First-principles data

Ru, at 1.5 gigapascals; PBEsol; V/N 13 Å3/atom; vs experiment: Ru (P63/mmc) at ambient pressure: volume = 13.55 Å³/atom (diffraction)
hexagonal VSi2; PBEsol; density of states within about 0.2 eV of the Fermi energy 0.583 states/eV per atom; GH 157.5 GPa; E_Hill 369.4 GPa; elastic stiffness constant C11 394.9 GPa; elastic stiffness constant C12 62.10 GPa; elastic stiffness constant C13 79.37 GPa; vs experiment: shear modulus = 147.9 GPa (single crystal, Hill average of measured single-crystal elastic constants), Young's modulus = 342.6 GPa (single crystal, Hill average of measured single-crystal elastic constants), C11 = 357.8 GPa (experimental value quoted from Chu et al. 1996), C12 = 50.6 GPa (experimental value quoted from Chu et al. 1996), C13 = 68.1 GPa (experimental value quoted from Chu et al. 1996)
TaMo (space group P4/nmm); PET-OMat-S (machine-learned potential); V/N 17 Å3/atom
intermetallic TaNbAl6 (space group #65); vdW-DF-cx; density of states within about 0.4 eV of the Fermi energy 0.170 states/eV per atom; frequency of the highest optical mode at Γ in the computed cell 398.5 1/cm; alloy formation enthalpy from the I4/mmm parent compounds TaAl3 and NbAl3 -1.058 meV atom⁻¹
ruthenium vanadium nitride RuVN2 (space group #187), same cell size and shape as TaVN2; rVV10; density of states within about 0.2 eV of the Fermi energy 0.874 states/eV per atom; avg. Fermi velocity vF 2.770 10⁵ m/s
lithium iodide LiI (space group #225), at 2 gigapascals; PBE0@PBE; calculated bandgap energy 6.0 eV; vs experiment: LiI (rock salt, Fm-3m) at ambient pressure: band gap = 6.1 eV (mostly low-temperature values)
MgSiN2 (space group #166); PBEsol; V/N 8 Å3/atom
loellingite FeAs2, +3% strain applied along the [100] axis; LDA; calculated min. direct gap 0.441 eV